Simulation summary

Crystal & System & Functional & Computed band gap [eV] & experimental value \\
\hline
Cu2Sb-type AlGeMn & under 15 GPa pressure & HSE06 & 0.00 & AlGeMn (P4/nmm) at ambient pressure: band gap 0 eV (metallic, no gap) \\